C10H10ClNO (P21): theory against experiment

Volume: lab: 10.04 Å³/atom (150 K, diffraction) | calculated: r2SCAN+rVV10 9.68 Å³/atom